YCuCl₄ (space group P2/m, monoclinic) | HSEsol | calculated VBM–CBM gap 2.85 eV
face-centered cubic cobalt, non-spin-polarized | DFT-PBE | mean density of states in a window of roughly ±0.4 eV centred on E_F 2.297 states/eV per atom | unscreened plasma energy averaged over polarisation directions 7.903 eV | direction-averaged resistivity scaling figure of merit (ρ_0λ) 2.795 10⁻¹⁶ Ω m² | energy relative to the ferromagnetically initialized state 177.8 meV per Co atom; vs lab value: Co (P63/mmc): plasma energy = 3.97 eV (Drude fit by eye to infrared optical constants), product of resistivity and mean free path = 12.2 10⁻¹⁶ Ω m² (film, by Fuchs' model, Fuchs-Sondheimer fit of resistivity against thickness)
ScYLa₂O₆ (space group Amm2, orthorhombic) | MACE-MPA-0 (machine-learned potential) | Voigt–Reuss–Hill shear modulus 49.13 GPa | Young's modulus (Voigt–Reuss–Hill average) 130.2 GPa
L12 PdNi₃ | DFT-PBEsol | bulk modulus 219 GPa
Ga₂In₄P₃As₃ (space group Cm, monoclinic) | PET-MAD-S 1.6 (machine-learned potential) | minimum optical phonon frequency ω_min at the Γ point (imaginary modes negative) 47.34 cm-1
ScGa4Al3N8 (space group Pm), -2% uniaxial strain along [100] | PET-OMat-S (machine-learned potential) | E_strain 3.723 meV atom⁻¹ | axial stress under uniaxial loading (tensile positive) -5.081 GPa
zinc-blende CdTe (space group F-43m), -0.75% biaxial strain in the (001) plane | r2SCAN+D3(BJ) | atomic volume 34.2 Å^3/atom; vs lab value: unstrained CdTe (F-43m): volume = 34.01 Å³/atom (diffraction)
WSeTe, two-dimensional structure | hybrid DFT (HSE06) | calculated VBM–CBM gap 1.99 eV
DySnPBr (space group R3m) | rVV10 | atomic volume 29.0 Å^3/atom
Sn₂CoMn (space group P2/m, monoclinic) | DFT-PBEsol | net magnetization 0.68 μB/atom
VSi₅C₆ (space group P3m1, trigonal), FM ordering | DFT-PBE (remark: doubtful: it includes the strain energy of another functional's geometry) | formation energy -0.16 eV/atom
Ge₃Si (space group P3m1, trigonal), [0001] axis strained uniaxially by -1.5% | GFN1-xTB (tight binding) (remark: doubtful: the gap is so narrow that the bands may be crossed or inverted) | calculated minimum direct band gap 0.346 eV